First-principles data

- K$_2$AgSb (Cmcm): hybrid DFT (HSE06) calculated band gap 1.69 eV
- AgSbO$_2$ (C2/c): DFT (r2SCAN) calculated band gap 1.52 eV
- IrB$_2$ (Pmmn): LDA (VWN) calculated band gap 0.00 eV
- Hf$_6$N$_2$O (P$\bar{3}$1m), at 7.5 GPa: hybrid DFT (HSE06) calculated band gap 0.00 eV
- AgAlS$_2$ (P3m1), +3.38% shear strain between [0001] and [11-20]: hybrid DFT (HSE06) calculated band gap 2.85 eV [measured: unstrained AgAlS2 (I-42d): band gap 3.13 eV (single crystal, room-temperature gap)]
- VNi (P2/m), on the lattice of VRh: DFT-PBEsol calculated band gap 0.00 eV
- Rh$_2$PtCu$_3$ (Amm2), +4.5% shear strain between [100] and [010]: SOGGA11 calculated band gap 0.00 eV
- orthorhombic AgAlO$_2$: DFT-PBEsol calculated band gap 0.76 eV [measured: band gap 2.83 eV]
- W$_2$Rh$_2$CuAl$_3$ (P4mm), on the lattice of W2Ag2CuAl3: hybrid DFT (HSE06) calculated band gap 0.00 eV
- CuGa$_3$P$_2$Se$_2$ (P$\bar{4}$m2): DFT-PBEsol calculated band gap 0.43 eV
- ordered Na$_{0.5}$Li$_{0.5}$InTe$_2$ (I$\bar{4}$), +1.5% shear strain between [001] and [100]: HISS calculated band gap 2.45 eV
- ordered Na$_{1.5}$Li$_{0.5}$SrO$_2$ (Cm), +2% biaxial strain in the (100) plane: DFT-PBEsol calculated band gap 2.77 eV
- ZrPtSe$_2$Te$_2$ (P3m1), -0.75% uniaxial strain along [11-20]: optB88-vdW calculated band gap 0.00 eV
- ZrNiZnAl (P$\bar{3}$m1): HSE12s+SOC calculated band gap 0.00 eV
- GaAl2As3 (I-4m2), -2% uniaxial strain along [001]: PBE0 (remark: doubtful: the k-mesh, or the interpolation on it, may be too coarse) calculated band gap 2.54 eV
- Mg2ZnCdSe4 (Cm), +3% biaxial strain in the (010) plane, other dimensions held: HISS calculated band gap 2.68 eV
- Ru$_2$ZrN (Cmmm): DFT (r2SCAN) calculated band gap 0.00 eV
- InAlBAs3 (Pmn2_1), on the lattice of InAlBP3: vdW-DF-cx calculated band gap 0.23 eV
- ordered Cd$_{0.5}$Zn$_{0.5}$Se (P6$_3$mc), on the lattice of HgZnSe2: HISS calculated band gap 2.07 eV [measured: unstrained Cd0.5Zn0.5Se (alloy, F-43m): band gap 2.1 eV (experimental value quoted from Adachi's 2009 compilation)]
- Ag$_2$InBS$_4$ (I$\bar{4}$), +3% biaxial strain in the (001) plane: QSGW calculated band gap 2.73 eV
- MgZrNi$_2$ (P4/mmm): DFT (LDA) calculated band gap 0.00 eV
- Ta$_4$Au (Fmmm), -3% biaxial strain in the (010) plane, other dimensions held: v2-sregTM calculated band gap 0.00 eV
- HP3-SiS$_2$, -1.6% biaxial strain in the (100) plane: hybrid DFT (HSE06) calculated band gap 4.10 eV
- quaternary Heusler VFeCoSi, on the lattice of VFeCoGa: TASK (remark: doubtful) calculated band gap 0.00 eV